Computed values

Within SCAN+rVV10, Fe substituting for Mn (site 1 of 2) in MgMn5O8 (space group I-4m2) (1 in 10) (remark: not the ground state) is found to have a M_tot per cell of 41 μ_B and a largest single-site spin moment (m_max) of 4.431 μ_B.
Within LDA, the point defect Vac_I[0] (site 2 of 2) in triclinic MoTlOI4 (space group P1, No. 1) (simulation box of 28 atoms) (remark: not the ground state; doubtful: the moment doesn't fit the electron count, so bands are partly filled on this k-mesh) is found to have a M_tot per cell of 4.375 μ_B and a largest single-site spin moment (m_max) of 1.156 μ_B.
As measured, undoped SnO2 (rutile, P42/mnm) has a band gap of 3.8 eV (powder, UV-vis-NIR diffuse reflectance). The point defect Si_O in cubic SnO2 (space group Pa-3, No. 205) (Si doping level: 3.12%) was studied in HSE06, where its calculated widest band gap in the vicinity of the Fermi level equals 1.609 eV and its calculated E_LUMO − E_HOMO equals 1.038 eV.
monoclinic Co3Se4 (space group C2/m, No. 12) was studied in PBEsol, where its longitudinal acoustic velocity (polycrystalline average) equals 4.922 km/s, its transverse wave speed c_T in a polycrystalline solid equals 2.613 km/s and its θ_D from the mean sound velocity equals 350.2 K.
Within PBEsol, orthorhombic TaV2Ge6 (space group C222, No. 21) is found to have a D(E) averaged from about 0.4 eV below to about 0.4 eV above E_F of 0.457 states/eV per atom.
Within HSE12s, cubic Zr3Ag (space group Pm-3n, No. 223) is found to have a D(E) averaged from about 0.4 eV below to about 0.4 eV above E_F of 0.895 states/eV per atom.
Within HISS, a (100)-oriented surface of tetragonal AgHg2AlS4 (space group I-42m, No. 121) (film thickness 11.5 Å) is found to have a calculated VBM–CBM gap of 2.71 eV.
The point defect Mn_Cu (site 1 of 2) in kesterite-type Cu2ZnGeS4 (substitution level 1/8) was studied in SCAN+rVV10 (remark: doubtful: it includes the strain energy of another functional's geometry), where its ΔE_sub equals 0.07 eV.